Simulation summary

Q: What does EAM (force field) give for TiW3 (Immm) (remark: without LO-TO splitting)?
A: The top zone-centre optical mode is 300 cm-1.

Q: What does PBEsol give for Ba3Ti2Se6 (I4/mmm) (on the lattice of Ba3Ti2S6)?
A: The lowest optical-branch frequency at the BZ center (negative for an imaginary mode) is 39.35 cm-1.

Q: What does PET-MAD-S 1.6 (machine-learned potential) give for MgCdZn3Te5 (Imm2)?
A: The incompressibility is 42 GPa.

Q: What does SCAN give for MgRuCuSi (F-43m)?
A: The formation energy is -0.20 eV/atom.

Task: estimate the PET-OMat-S (machine-learned potential) result for YSi (P21/m).
Answer: highest Gamma-point phonon wavenumber of the calculated cell 334.0 cm-1

Q: What does r2SCAN give for SrAuAs (P-6m2) (remark: without LO-TO splitting)?
A: The top zone-centre optical mode is 156 cm-1.

In experiments on unstrained SnS2 (hexagonal, P-3m1), the band gap is 2.3 eV.
Task: estimate the PBE0 result for 1T-stannic sulfide (shear strain of +1.5% between the [11-20] and [1-100] directions).
Answer: theoretical bandgap energy 2.80 eV

Q: What does LAK give for Zr4NiCu (I422) (remark: doubtful: it includes the strain energy of another functional's geometry)?
A: The formation energy is -0.12 eV/atom.

Q: What does LAK give for CsKPdCl4 (Pmmm) ((001) plane strained biaxially by +1.5%)?
A: The theoretical bandgap energy is 1.99 eV.

In experiments on unstrained NbSe2 (P63/mmc), the volume is 21.44 Å³/atom (diffraction).
Task: estimate the r2SCAN+D3(BJ) result for 2H-niobium(IV) selenide (P6_3/mmc) ((0001) plane strained biaxially by +4.5%).
Answer: cell volume per atom 23.8 Å3/atom

Q: What does MACE-MPA-0 (machine-learned potential) give for MnSnF6 (P-1) (in the CuSnF6 lattice) (remark: doubtful)?
A: The lowest optical-branch frequency at the BZ center (negative for an imaginary mode) is 109.4 cm-1.

Q: What does GFN1-xTB (tight binding) give for Ge5Si (I-4m2) (-0.8% biaxial strain in the (001) plane)?
A: The strain energy Es is 1.071 meV/atom and the average in-plane stress (tensile positive) is -0.911 GPa.